Computed values

formula & symmetry & system & lab value & theory & remark & result \\
\hline
MoReS$_{3}$Se & Pmm2 & - & - & rev-vdW-DF2 & - & a-axis length 3.160 angstrom; cell length b 12.50 angstrom; lattice constant c 5.531 angstrom; density ρ 6.951 g/cm³; mean nearest-neighbor separation 2.423 angstrom; shortest bond length from Se to its first coordination sphere 2.544 angstrom \\
AlAsO$_{4}$ & I$\bar{4}$ & - & AlAsO4 (alarsite, P3121): density = 3.32 g/cm³ & PBEsol & - & a-axis length 5.122 angstrom; lattice constant c 7.566 angstrom; density ρ 2.776 g/cm³; mean nearest-neighbor separation 1.706 angstrom \\
EuOs$_{4}$Sb$_{12}$ & Im$\bar{3}$ & - & a = 9.325 Å (single crystal, 296 K, single-crystal X-ray diffraction) & PBE & - & a-axis length 9.433 angstrom; density ρ 9.393 g/cm³; mean nearest-neighbor separation 2.707 angstrom; shortest bond length from Sb to its first coordination sphere 2.655 angstrom; distance from Sb to its farthest first-shell neighbor 3.017 angstrom \\
α-GaN & - & (0001) biaxial strain, ε = +4.5% & unstrained GaN (hexagonal, P63mc): density = 6.1 g/cm³ (293 K); unstrained GaN (wurtzite, P63mc): a = 3.188, c = 5.183 Å & PBE & - & a-axis length 3.364 angstrom; lattice constant c 5.143 angstrom; density ρ 5.517 g/cm³; mean nearest-neighbor separation 1.982 angstrom; shortest bond length from N to its first coordination sphere 1.982 angstrom; distance from N to its farthest first-shell neighbor 2.030 angstrom \\
AgIn$_{2}$Sn$_{2}$ & I4/mmm & - & - & PBEsol & - & a-axis length 3.244 angstrom; lattice constant c 22.79 angstrom; density ρ 7.963 g/cm³; mean nearest-neighbor separation 3.116 angstrom; shortest bond length from In to its first coordination sphere 3.244 angstrom; distance from In to its farthest first-shell neighbor 3.387 angstrom \\
W$_{3}$Ag & P2/m & (001) biaxial strain, ε = -0.5% & - & PBE & - & a-axis length 2.687 angstrom; cell length b 4.528 angstrom; lattice constant c 5.496 angstrom; density ρ 16.70 g/cm³; mean nearest-neighbor separation 2.687 angstrom; shortest bond length from Ag to its first coordination sphere 2.687 angstrom \\
In$_{4}$PbSi & R3m & - & - & PBEsol & doubtful & a-axis length 4.386 angstrom \\
HfNbO4 & P-4m2 & +3.6% uniaxial strain along [001] & - & PBEsol & - & a-axis length 3.528 angstrom; lattice constant c 5.219 angstrom; density ρ 8.573 g/cm³; mean nearest-neighbor separation 2.033 angstrom; shortest bond length from O to its first coordination sphere 2.022 angstrom; distance from O to its farthest first-shell neighbor 2.651 angstrom \\
Pt3NiSi4 & Pm & +2% biaxial strain in the (001) plane & - & PBEsol & - & a-axis length 5.571 angstrom; cell length b 3.597 angstrom; lattice constant c 5.763 angstrom; density ρ 10.88 g/cm³; mean nearest-neighbor separation 2.375 angstrom; shortest bond length from Ni to its first coordination sphere 2.347 angstrom \\
Sn4Ge4SeTe7 & Cm & -2.25% biaxial strain in the (100) plane & - & r²SCAN & - & a-axis length 31.10 angstrom; cell length b 4.211 angstrom; lattice constant c 7.336 angstrom; density ρ 6.024 g/cm³; mean nearest-neighbor separation 2.810 angstrom; shortest bond length from Se to its first coordination sphere 2.574 angstrom \\
ZrTaSi2 & P21/m & -0.8% uniaxial strain along [001] & - & PBEsol & - & a-axis length 5.138 angstrom; cell length b 3.778 angstrom; lattice constant c 6.600 angstrom; density ρ 8.514 g/cm³; mean nearest-neighbor separation 2.539 angstrom; shortest bond length from Ta to its first coordination sphere 2.624 angstrom \\
anatase-type ZrO$_{2}$ & I4$_{1}$/amd & under uniaxial strain of -1% in the [001] direction & unstrained ZrO2 (phase not stated): density = 5.8 g/cm³ (engineering ceramic) & PBEsol & - & a-axis length 4.014 angstrom; lattice constant c 10.55 angstrom; density ρ 4.813 g/cm³; mean nearest-neighbor separation 2.069 angstrom; shortest bond length from O to its first coordination sphere 2.069 angstrom; distance from O to its farthest first-shell neighbor 2.137 angstrom \\